## cubic BAs [F-43m], -0.5% biaxial strain in the (001) plane
HSE06@PBE results
calculated bandgap energy: 1.79 eV
measured: unstrained BAs (cubic (zinc blende), F-43m): band gap = 1.82 eV (single crystal, 300 K, UV-visible absorption)

## H₂O₃S [P1]
vdW-DF-cx results
average volume per atom: 10.5 Å^3/atom

## Pd [Fm3̄m], +1% uniaxial strain along [111]
r2SCAN results
N(E) within ~0.2 eV of EF: 2.075 states/eV per atom
mean magnitude of the group velocity on the Fermi surface: 2.876 10⁵ m/s
strain energy: 0.699 meV atom⁻¹
uniaxial stress (tension positive): 1.606 GPa

## LaBrCl2 [Pm], -1.5% uniaxial strain along [100]
r2SCAN results
calculated minimum direct energy gap: 4.234 eV

## wurtzite FLi
PBE+D3 results
calculated bandgap energy: 7.66 eV
measured: FLi (Fm-3m): band gap = 14.0 eV

## AsBiGeTe₄ [I4̄m2]
PBEsol results
softest optical mode frequency at q = 0 (negative if unstable): -112.1 1/cm

## Ag₂CuIn₃Sn₂ [Pm]
LDA results
N(E) within ~0.2 eV of EF: 0.392 states/eV per atom

## K₂O₆SbTa [Fm3̄m]
PET-OMAD-S (machine-learned potential) results
longitudinal wave speed cL in a polycrystal: 7.213 km/s
transverse wave speed cT in a polycrystalline solid: 4.277 km/s
Debye temperature derived from elastic moduli: 605.8 K

## Hf4Se3S5 [Cm], Cm order with 50% unlike pairs
r2SCAN+rVV10+SOC results
remark: doubtful: it includes the strain energy of another functional's geometry
ΔE relative to the Cm ordered structure (58% unlike pairs): -0.709 meV atom⁻¹

## FeNi₃PdPt₃ [P4̄m2]
PBEsol results
N(E) within ~0.2 eV of EF: 1.011 states/eV per atom
spin polarization near the Fermi level: -40.03 %
largest atomic spin magnetic moment: 3.028 μB

## ordered PbS₀.₅Se₀.₅ [P4/mmm], +2.4% biaxial strain in the (001) plane, other dimensions held
PET-MAD-S 1.6 (machine-learned potential) results
strain energy: 12.84 meV atom⁻¹
mean in-plane normal stress in the tension-positive convention: 2.844 GPa

## CdHgSSe [P3m1], +2% biaxial strain in the (0001) plane
LDA results
lattice constant a: 4.265 Å
c-axis lattice parameter: 6.718 Å
mass per unit volume: 6.653 g/cm3
mean nearest-neighbour distance: 2.560 Å
shortest bond length from Se to its first coordination sphere: 2.619 Å
longest Se–X distance (X = first-shell neighbor): 2.630 Å

## Ga2AsBi [P-4m2], at 1 GPa
SCAN results
remark: doubtful: the cells may differ in a second way, such as a distortion that only some of them made, so their differences needn't come from the stated change
N(E) within ~0.2 eV of EF: 0.383 states/eV per atom
mean magnitude of the group velocity on the Fermi surface: 10.85 10⁵ m/s

## Cu₂GaInO₄ [P3̄m1], on the lattice of Cu2InAlO4
PBEsol results
mean nearest-neighbour distance: 1.879 Å
mean Ga-site bond distance (CN = 6): 2.013 Å

## CaCu5-type LaNi5 [P6/mmm]
PW91 results
average volume per atom: 14.3 Å^3/atom
measured: volume = 14.42 Å³/atom (diffraction)

## wurtzite AlSb [P6₃mc]
PBE results
remark: without LO-TO splitting
highest optical phonon frequency at Γ: 311 1/cm
measured: AlSb (F-43m): highest zone-centre phonon = 319 cm⁻¹ (infrared reststrahlen reflectivity)